Boltzmann equation in r2SCAN+rVV10 run on TaNbS2Cl2 in P3m1, temperature: 300 finished: mean lattice thermal conductivity at 300 K by the Boltzmann equation in r2SCAN = 46.31 W/(m K), lattice thermal conductivity in its worst direction at 300 K by the Boltzmann equation in r2SCAN = 1.78 W/(m K), share of the lattice thermal conductivity that is tunnelling between modes at 300 K by the Boltzmann equation in r2SCAN = 0.0 %
Boltzmann equation in r2SCAN run on gamma′-vanadium pentoxide in Pnma, temperature: 300 finished: mean lattice thermal conductivity at 300 K by the Boltzmann equation in r2SCAN = 2.44 W/(m K), lattice thermal conductivity in r2SCAN at 300 K in the worst direction = 1.00 W/(m K), ratio of the lattice thermal conductivity in r2SCAN at 300 K in the best direction to that in the worst = 3.3, mean width of the phonons, as a share of their frequency, in r2SCAN at 300 K = 5.2 %, share of the lattice thermal conductivity that is tunnelling between modes at 300 K by the Boltzmann equation in r2SCAN = 32 %; vs observed: V2O5 (Pmmn): thermal conductivity 4.4 W/(m K) (298 K)
Boltzmann equation in r2SCAN+rVV10 run on orthorhombic sodium strontium mercury antimonide (Na2SrHgSb2) in Pmc2_1, temperature: 300 finished: mean lattice thermal conductivity at 300 K by the Boltzmann equation in r2SCAN = 0.46 W/(m K), lattice thermal conductivity in its worst direction at 300 K by the Boltzmann equation in r2SCAN = 0.36 W/(m K), ratio of the best direction's lattice thermal conductivity to the worst's at 300 K by the Boltzmann equation in r2SCAN = 1.55
Boltzmann equation in r2SCAN+rVV10 run on CsRbPd2Te4 in C2221, temperature: 300 finished: mean lattice thermal conductivity at 300 K by the Boltzmann equation in r2SCAN = 0.28 W/(m K), lattice thermal conductivity in its worst direction at 300 K by the Boltzmann equation in r2SCAN = 0.20 W/(m K), ratio of the best direction's lattice thermal conductivity to the worst's at 300 K by the Boltzmann equation in r2SCAN = 1.63, mean width of the phonons, as a share of their frequency, in r2SCAN with dispersion forces at 300 K = 5.0 %, share of the lattice thermal conductivity that is tunnelling between modes in r2SCAN with dispersion forces at 300 K = 41 %
Boltzmann equation in r2SCAN run on BaAl2Ge2O8 in R-3, temperature: 300 finished: mean lattice thermal conductivity at 300 K by the Boltzmann equation in r2SCAN = 3.88 W/(m K), lattice thermal conductivity in r2SCAN at 300 K in the worst direction = 1.73 W/(m K), ratio of the lattice thermal conductivity in r2SCAN at 300 K in the best direction to that in the worst = 2.9, mean width of the phonons, as a share of their frequency, in r2SCAN at 300 K = 2.2 %, share of the lattice thermal conductivity that is tunnelling between modes at 300 K by the Boltzmann equation in r2SCAN = 8 %
Boltzmann equation in r2SCAN+rVV10 run on tetragonal RaB2S4 in P4/n, temperature: 300 finished: mean lattice thermal conductivity at 300 K by the Boltzmann equation in r2SCAN = 6.51 W/(m K)
Boltzmann equation in r2SCAN run on trigonal lithium zinc molybdenum nitride (Li2ZnMo2N4) in P-3m1, temperature: 300 finished: mean lattice thermal conductivity at 300 K by the Boltzmann equation in r2SCAN = 14.64 W/(m K), lattice thermal conductivity in r2SCAN at 300 K in the worst direction = 1.90 W/(m K), ratio of the lattice thermal conductivity in r2SCAN at 300 K in the best direction to that in the worst = 11.1, mean width of the phonons, as a share of their frequency, in r2SCAN at 300 K = 1.0 %, share of the lattice thermal conductivity that is tunnelling between modes at 300 K by the Boltzmann equation in r2SCAN = 1 %
Boltzmann equation in r2SCAN+rVV10 run on rhombohedral Y2MgCBr4 in R-3m, temperature: 300 finished: mean lattice thermal conductivity at 300 K by the Boltzmann equation in r2SCAN = 5.13 W/(m K), lattice thermal conductivity in its worst direction at 300 K by the Boltzmann equation in r2SCAN = 0.57 W/(m K), ratio of the lattice thermal conductivity in r2SCAN with dispersion forces at 300 K in the best direction to that in the worst = 13.0
Boltzmann equation in r2SCAN+rVV10 run on orthorhombic TaOI2 in Pmma, temperature: 300 finished: mean lattice thermal conductivity at 300 K by the Boltzmann equation in r2SCAN = 11.47 W/(m K), lattice thermal conductivity in its worst direction at 300 K by the Boltzmann equation in r2SCAN = 0.86 W/(m K), ratio of the lattice thermal conductivity in r2SCAN with dispersion forces at 300 K in the best direction to that in the worst = 25.4, mean width of the phonons, as a share of their frequency, in r2SCAN with dispersion forces at 300 K = 1.0 %, share of the lattice thermal conductivity that is tunnelling between modes at 300 K by the Boltzmann equation in r2SCAN = 2 %
Boltzmann equation in r2SCAN+rVV10 run on monoclinic zirconium triselenide (ZrSe3) in P2_1/m finished: mean lattice thermal conductivity at 300 K by the Boltzmann equation in r2SCAN = 4.44 W/(m K), lattice thermal conductivity in its worst direction at 300 K by the Boltzmann equation in r2SCAN = 0.92 W/(m K), share of the lattice thermal conductivity that is tunnelling between modes at 300 K by the Boltzmann equation in r2SCAN = 2 %; vs observed: thermal conductivity 5.4 W/(m K) (polycrystal, 82% dense, 300 K, PPMS)
Boltzmann equation in r2SCAN run on Li2MgPdO3 in Pmmn, temperature: 300 finished: mean lattice thermal conductivity at 300 K by the Boltzmann equation in r2SCAN = 14.14 W/(m K), lattice thermal conductivity in r2SCAN at 300 K in the worst direction = 5.99 W/(m K), ratio of the lattice thermal conductivity in r2SCAN at 300 K in the best direction to that in the worst = 4.6, mean width of the phonons, as a share of their frequency, in r2SCAN at 300 K = 1.7 %, share of the lattice thermal conductivity that is tunnelling between modes at 300 K by the Boltzmann equation in r2SCAN = 3 %
Boltzmann equation in r2SCAN run on zircon-type lanthanum phosphate, temperature: 300 finished: mean lattice thermal conductivity at 300 K by the Boltzmann equation in r2SCAN = 10.83 W/(m K); vs observed: LaPO4 (P21/c): thermal conductivity 3.61 W/(m K) (polycrystal, 298 K, from thermal diffusivity)
Boltzmann equation in r2SCAN run on tetragonal zinc cyanamide (ZnCN2) in I-4m2, temperature: 300 finished: mean lattice thermal conductivity at 300 K by the Boltzmann equation in r2SCAN = 10.23 W/(m K)
Boltzmann equation in r2SCAN run on orthorhombic lithium uranate (Li2UO4) in Pbam, temperature: 300 finished: mean lattice thermal conductivity at 300 K by the Boltzmann equation in r2SCAN = 9.62 W/(m K), share of the lattice thermal conductivity that is tunnelling between modes at 300 K by the Boltzmann equation in r2SCAN = 4 %
Boltzmann equation in r2SCAN+rVV10 run on tetragonal lutetium oxyiodide (LuOI) in P4/nmm finished: mean lattice thermal conductivity at 300 K by the Boltzmann equation in r2SCAN = 4.71 W/(m K), lattice thermal conductivity in its worst direction at 300 K by the Boltzmann equation in r2SCAN = 0.56 W/(m K), share of the lattice thermal conductivity that is tunnelling between modes at 300 K by the Boltzmann equation in r2SCAN = 2 %, mean width of the phonons, as a share of their frequency, in r2SCAN with dispersion forces at 300 K = 2.2 %, ratio of the lattice thermal conductivity in r2SCAN with dispersion forces at 300 K in the best direction to that in the worst = 12.1
Boltzmann equation in r2SCAN run on tetragonal lithium lanthanum titanium oxide (LiLaTiO4) in P4/nmm, temperature: 300 finished: mean lattice thermal conductivity at 300 K by the Boltzmann equation in r2SCAN = 6.53 W/(m K), lattice thermal conductivity in r2SCAN at 300 K in the worst direction = 4.80 W/(m K), ratio of the lattice thermal conductivity in r2SCAN at 300 K in the best direction to that in the worst = 1.5, mean width of the phonons, as a share of their frequency, in r2SCAN at 300 K = 2.6 %, share of the lattice thermal conductivity that is tunnelling between modes at 300 K by the Boltzmann equation in r2SCAN = 11 %
Boltzmann equation in r2SCAN run on orthorhombic rubidium cadmium oxide (Rb2CdO2) in Pbcn, temperature: 300 finished: mean lattice thermal conductivity at 300 K by the Boltzmann equation in r2SCAN = 1.23 W/(m K), lattice thermal conductivity in its worst direction at 300 K by the Boltzmann equation in r2SCAN = 0.97 W/(m K), ratio of the best direction's lattice thermal conductivity to the worst's at 300 K by the Boltzmann equation in r2SCAN = 1.65, mean width of the phonons, as a share of their frequency, in r2SCAN at 300 K = 5.3 %, share of the lattice thermal conductivity that is tunnelling between modes in r2SCAN at 300 K = 20 %
Boltzmann equation in r2SCAN run on SrCu2O4 in Ibam, temperature: 300 finished: mean lattice thermal conductivity at 300 K by the Boltzmann equation in r2SCAN = 10.92 W/(m K), lattice thermal conductivity in its worst direction at 300 K by the Boltzmann equation in r2SCAN = 4.02 W/(m K), ratio of the best direction's lattice thermal conductivity to the worst's at 300 K by the Boltzmann equation in r2SCAN = 5.91, mean width of the phonons, as a share of their frequency, at 300 K by the Boltzmann equation in r2SCAN = 1.6 %, share of the lattice thermal conductivity that is tunnelling between modes at 300 K by the Boltzmann equation in r2SCAN = 4 %
Boltzmann equation in r2SCAN run on orthorhombic calcium niobium oxide (CaNb2O4) in Pbcm, temperature: 300 finished: mean lattice thermal conductivity at 300 K by the Boltzmann equation in r2SCAN = 16.16 W/(m K), lattice thermal conductivity in r2SCAN at 300 K in the worst direction = 4.63 W/(m K), ratio of the lattice thermal conductivity in r2SCAN at 300 K in the best direction to that in the worst = 4.8, mean width of the phonons, as a share of their frequency, in r2SCAN at 300 K = 0.6 %, share of the lattice thermal conductivity that is tunnelling between modes at 300 K by the Boltzmann equation in r2SCAN = 2 %
Boltzmann equation in r2SCAN run on orthorhombic lithium strontium copper nitride (Li3Sr2Cu2N3) in Cmmm, temperature: 300 finished: mean lattice thermal conductivity at 300 K by the Boltzmann equation in r2SCAN = 8.44 W/(m K), lattice thermal conductivity in r2SCAN at 300 K in the worst direction = 2.57 W/(m K), ratio of the lattice thermal conductivity in r2SCAN at 300 K in the best direction to that in the worst = 6.0, mean width of the phonons, as a share of their frequency, in r2SCAN at 300 K = 2.7 %, share of the lattice thermal conductivity that is tunnelling between modes at 300 K by the Boltzmann equation in r2SCAN = 4 %
Boltzmann equation in r2SCAN+rVV10 run on orthorhombic potassium lanthanum selenide (KLaSe3) in Pmmn, temperature: 300 finished: mean lattice thermal conductivity at 300 K by the Boltzmann equation in r2SCAN = 1.19 W/(m K)
Boltzmann equation in r2SCAN+rVV10 run on RbPt2Se3 in R-3m finished: mean lattice thermal conductivity at 300 K by the Boltzmann equation in r2SCAN = 2.71 W/(m K)
Boltzmann equation in r2SCAN run on trigonal sodium zinc gallium nitride (NaZnGaN2) in P3m1, temperature: 300 finished: mean lattice thermal conductivity at 300 K by the Boltzmann equation in r2SCAN = 8.91 W/(m K), share of the lattice thermal conductivity that is tunnelling between modes at 300 K by the Boltzmann equation in r2SCAN = 2 %
Boltzmann equation in r2SCAN run on orthorhombic yttrium fluoride (YF3) in Cmcm, temperature: 300 finished: mean lattice thermal conductivity at 300 K by the Boltzmann equation in r2SCAN = 6.11 W/(m K)
Boltzmann equation in r2SCAN+rVV10 run on monoclinic Ta2O3I4 in C2/m, temperature: 300 finished: mean lattice thermal conductivity at 300 K by the Boltzmann equation in r2SCAN = 3.15 W/(m K)
Boltzmann equation in r2SCAN+rVV10 run on rhombohedral TmOCl in R-3m, temperature: 300 finished: mean lattice thermal conductivity at 300 K by the Boltzmann equation in r2SCAN = 13.72 W/(m K), lattice thermal conductivity in its worst direction at 300 K by the Boltzmann equation in r2SCAN = 1.42 W/(m K), ratio of the lattice thermal conductivity in r2SCAN with dispersion forces at 300 K in the best direction to that in the worst = 14.0, mean width of the phonons, as a share of their frequency, in r2SCAN with dispersion forces at 300 K = 1.0 %, share of the lattice thermal conductivity that is tunnelling between modes at 300 K by the Boltzmann equation in r2SCAN = 0.0 %
Boltzmann equation in r2SCAN run on monoclinic cesium zinc antimonide (CsZnSb2) in P2_1/c, temperature: 300 finished: mean lattice thermal conductivity at 300 K by the Boltzmann equation in r2SCAN = 0.40 W/(m K), lattice thermal conductivity in its worst direction at 300 K by the Boltzmann equation in r2SCAN = 0.26 W/(m K), ratio of the best direction's lattice thermal conductivity to the worst's at 300 K by the Boltzmann equation in r2SCAN = 2.16
Boltzmann equation in r2SCAN run on tetragonal radium aluminum sulfide (RaAl2S4) in I422, temperature: 300 finished: mean lattice thermal conductivity at 300 K by the Boltzmann equation in r2SCAN = 4.57 W/(m K), lattice thermal conductivity in r2SCAN at 300 K in the worst direction = 1.94 W/(m K), ratio of the lattice thermal conductivity in r2SCAN at 300 K in the best direction to that in the worst = 5.1, mean width of the phonons, as a share of their frequency, in r2SCAN at 300 K = 1.8 %, share of the lattice thermal conductivity that is tunnelling between modes at 300 K by the Boltzmann equation in r2SCAN = 2 %
Boltzmann equation in r2SCAN run on half-Heusler NbRuSb in F-43m finished: mean lattice thermal conductivity at 300 K by the Boltzmann equation in r2SCAN = 23.43 W/(m K), lattice thermal conductivity in r2SCAN at 300 K in grains of 50 nm = 10.2 W/(m K)
Boltzmann equation in r2SCAN+rVV10 run on vacancy-ordered double perovskite cesium platinum iodide, temperature: 300 finished: mean lattice thermal conductivity at 300 K by the Boltzmann equation in r2SCAN = 0.35 W/(m K)
Boltzmann equation in r2SCAN+rVV10 run on trigonal strontium beryllium arsenide (SrBe2As2) in P-3m1, temperature: 300, grain: 50 finished: mean lattice thermal conductivity at 300 K by the Boltzmann equation in r2SCAN = 21.98 W/(m K), lattice thermal conductivity in its worst direction at 300 K by the Boltzmann equation in r2SCAN = 15.05 W/(m K), ratio of the best direction's lattice thermal conductivity to the worst's at 300 K by the Boltzmann equation in r2SCAN = 1.69, mean width of the phonons, as a share of their frequency, at 300 K by the Boltzmann equation in r2SCAN = 0.7 %, share of the lattice thermal conductivity that is tunnelling between modes at 300 K by the Boltzmann equation in r2SCAN = 0.0 %, lattice thermal conductivity in r2SCAN with dispersion forces at 300 K in grains of 50 nm = 10.60 W/(m K)
Boltzmann equation in r2SCAN run on monoclinic tristrontium uranate (Sr3UO6) in P2_1/c, temperature: 300 finished: mean lattice thermal conductivity at 300 K by the Boltzmann equation in r2SCAN = 1.49 W/(m K)